DFT results

optB88-vdW gives the rubidium aluminum phosphide RbAlP in #12 (+1.6% [010] uniaxial strain) a calculated lowest direct bandgap of 1.114 eV.
DFT (PBEsol) predicts that the hafnium aluminum oxide Hf2AlO5 in #63 has a mean atomic volume of 12.3 Å³/atom.
HSE06 hybrid DFT gives fcc ruthenium a mean density of states in a window of roughly ±0.2 eV centred on EF of 0.802 states/eV per atom and an average band velocity magnitude at EF of 9.142 10⁵ m/s.
DFT (PBEsol) gives Sc2Co9Ga intermetallic in #123 a ΔHf of -0.07 eV/atom.
CHGNet 0.3.0 (machine-learned potential) predicts that CrB-type tantalum monoboride has a mean atomic volume of 11.4 Å³/atom. Measurements on it find a volume of 11.21 Å³/atom (diffraction).
DFT (PBEsol) gives Pb2OSe in #129 an effective mass of electrons of 0.21 m_e.
GLLB-SC predicts that YBaSe2H in #123 (remark: doubtful) has an effective mass of electrons of 0.49 m_e.
HSE06+D3 predicts that C8H6S2 in #14 (remark: doubtful) has a directional harmonic mean hole mass ⟨1/mh*⟩⁻¹ of 4.966 m_e.
SCAN predicts that ordered In0.25Ga0.75P0.75As0.25 in #160 has a calculated Eg of 0.61 eV.
PET-OMAD-S (machine-learned potential) gives Pb3Be3S2Se4 in Cm (-1.5% uniaxial strain along [010]) an elastic strain energy of 1.120 meV/atom and a uniaxial stress (tension positive) of -0.978 GPa.
TPSS gives Cu7Ag intermetallic in #187 ((10-10)-plane biaxial strain: +1.5%) a mean density of states in a window of roughly ±0.2 eV centred on EF of 0.340 states/eV per atom.
vdW-DF3-opt2 gives Ti2Rh in I4/mmm (at 7.5 GPa) a calculated Eg of 0.00 eV. As measured, Ti2Rh (phase not stated) at ambient pressure has a band gap of 0 eV (a metal, no gap).
DFT (PBEsol) gives ordered LiIn0.5Ga0.5SeTe in #1 a total energy with respect to the C2-ordered phase of 39.29 meV/atom.
DFT (PBEsol) predicts that Au4Zn2Al intermetallic in #139 ((001)-plane biaxial strain: +2.4%) has a mean density of states in a window of roughly ±0.2 eV centred on EF of 0.298 states/eV per atom and an average in-plane stress (σxx + σyy)/2 (tensile > 0) of 0.464 GPa.
DFT (PBEsol) predicts that CaPb3 intermetallic in #221 ((001)-plane biaxial strain: -3%) (remark: doubtful) has a mean density of states in a window of roughly ±0.2 eV centred on EF of 0.436 states/eV per atom and an average band velocity magnitude at EF of 5.600 10⁵ m/s.
HSE06+D3 predicts that ZnLaGeI in #166 ((0001)-plane biaxial strain: +1.2%) has a calculated Eg of 1.08 eV.
rVV10 predicts that AuCu3-type Al3Pu ((001)-plane biaxial strain: +3%) has a total magnetic moment per atom of 0.00 μ_B/atom.
GAM gives WMoTl2BaO8 in #160 (remark: doubtful) an effective mass of electrons of 1.55 m_e.
r2SCAN+D3(BJ) gives Nb2GeSe2 in #166 a lattice parameter a of 3.624 Å, a unit-cell edge length c of 27.10 Å, a mass density of 6.729 g/cc, a mean distance to the closest neighbouring atom of 2.588 Å, a minimum first-shell distance around Se of 2.639 Å and a maximum first-shell bond length around selenium of 2.639 Å.
DFT (PBEsol) predicts that Mg2NiAl in P63/mmc has a mean atomic volume of 16.5 Å³/atom.
PBEsol+DMFT gives the lanthanum ruthenium aluminum carbide La2Ru2Al2C in #12 a largest local d moment surviving at long times in the paramagnet of 0.059 μ_B, a maximum instantaneous local moment of a d shell of 1.482 μ_B and a mass enhancement m*/m of 1.041.
HSE06 hybrid DFT predicts that the titanium telluride Ti7Te in #225 (P = 3 GPa) has a mean density of states in a window of roughly ±0.2 eV centred on EF of 0.915 states/eV per atom.
r2SCAN meta-GGA gives Re6CoNi intermetallic in #187 a reflectance at 589 nm of 65.40 % and a real part of the complex refractive index at 193 nm of 1.254.
HSE06 hybrid DFT gives ordered Ba0.25Sr0.75Se0.25Te0.75 in #38 (remark: doubtful) an effective mass of electrons of 0.36 m_e.